Computed values

HSE06 hybrid DFT run on Bi₁₄O₂₀(SO₄) (Cm) finished: computed least direct gap = 3.89 eV
HSE06 hybrid DFT run on cubic double perovskite Ba₂YBiO₆ finished: computed least direct gap = 3.86 eV
HSE06 hybrid DFT run on C₇H₇N₂SBr (C2/c) finished: computed least direct gap = 4.41 eV
HSE06 hybrid DFT run on α-Si₃N₄ finished: computed least direct gap = 6.21 eV; vs observed: optical gap = 5.6 eV (powder, diffuse reflectance edge)
HSE06 hybrid DFT run on elpasolite Cs₂NaYF₆ (Fm-3m) finished: computed least direct gap = 9.45 eV
HSE06 hybrid DFT run on Ra₃Ga₂O₅F₂ (I4/mmm) finished: computed least direct gap = 3.24 eV
HSE06 hybrid DFT run on Cu2ZnSiSe2S2 (C2) finished: computed least direct gap = 2.06 eV
HSE06 hybrid DFT run on HfOS (P213) finished: computed least direct gap = 4.78 eV